First-principles data

compound; space group; system; theory; remark; mean atomic volume [Å³ per atom]; observed
wurtzite CdS; -; -; PET-OMAD-S (machine-learned potential); -; 24.8; volume = 25.12 Å³/atom (diffraction)
RhAuCd2In2; P4mm; 1 + 1 superlattice; r2SCAN-L; -; 22.7; -
MnCoZn2; P4/mmm; -; GGA-PBEsol; -; 12.2; -
AuAlS2; P3m1; -; PET-OMat-S (machine-learned potential); -; 18.5; -
PtPdSi; P4/nmm; -; GGA-PBEsol; -; 14.8; -
AgGaSe2; P-4m2; -; optPBE-vdW; -; 26.1; AgGaSe2 (I-42d): volume = 24.42 Å³/atom (diffraction)
Cr2Ru2Fe2InGa; P-4m2; 1 + 1 superlattice; r2SCAN meta-GGA; doubtful; 13.7; -
Zr2TaSb; P4/mmm; -; PET-MAD-S 1.6 (machine-learned potential); -; 21.2; -
HgGeBiSb; P-4; 2 + 2 superlattice; SevenNet-l3i5 (machine-learned potential); -; 34.8; -
ordered Mo0.5W0.5N; P-6m2; 2 + 2 superlattice; r2SCAN meta-GGA; -; 10.2; -
ordered CaCoSn0.5Si0.5; P21/m; 2 + 2 superlattice; GGA-PBEsol; -; 19.6; -
Ru2BC; P-6m2; 2 + 2 superlattice; MS-PBEl; -; 9.9; -
La2Pd2Cu; Cmmm; -; PET-OMat-S (machine-learned potential); -; 23.5; -
W4BC; Pca21; 2 + 2 superlattice; PET-MAD-S 1.6 (machine-learned potential); -; 12.7; -
ordered K0.5Na0.5InAs; Cm; 1 + 1 superlattice; GGA-PBEsol; -; 28.7; -
Ag2CuNi; Cmmm; 1 + 1 superlattice; PET-OMat-S (machine-learned potential); -; 14.4; -
Ti2AgAu; P2/m; 2 + 2 superlattice; HISS; doubtful; 17.3; -
Zr2Si; I4/mcm; -; GGA-PBEsol; -; 18.8; volume = 19.29 Å³/atom (diffraction)
SrCuGaN; P4/nmm; -; PBEsol+D3(BJ)-ATM; -; 16.2; -
ScCo2Al2; I4/mmm; -; PET-OMat-S (machine-learned potential); -; 15.4; -
NaAgCu2Zr2S6; Amm2; 1 + 1 superlattice; PET-OMAD-S (machine-learned potential); -; 18.2; -
Hf4Co2NiPd; Pmm2; 1 + 1 superlattice; r2SCAN meta-GGA; -; 16.3; -
BaCuBi; P63/mmc; -; r2SCAN meta-GGA; -; 30.9; volume = 30.43 Å³/atom (diffraction)
GdLuCu2Si2; P-3m1; 1 + 1 superlattice; MACE-MPA-0 (machine-learned potential); -; 18.3; -
HfFeZn2Ag2; Imm2; 1 + 1 superlattice; SevenNet-0 (machine-learned potential); -; 16.8; -
Ta2NbW3; R-3m; -; GGA-PBEsol; -; 17.3; -
CdSiAsP; P-4; 2 + 2 superlattice; r2SCAN meta-GGA; -; 22.5; -
ordered Ba1.5Sr1.5SnO; R-3m; 2 + 2 superlattice; DFT-LDA; -; 27.9; -
ordered Sr0.5Ca0.5F2; P4/nmm; 4 + 4 superlattice; r2SCAN+rVV10; -; 14.6; -
HfZrCu2SnSiP2; P-4m2; 2 + 2 superlattice; GGA-PBEsol; -; 15.8; -
TaVSi4; P4/nmm; 2 + 2 superlattice; GGA-PBEsol; -; 13.5; -
Co4Si; I4/m; -; PET-OMat-S (machine-learned potential); -; 10.7; -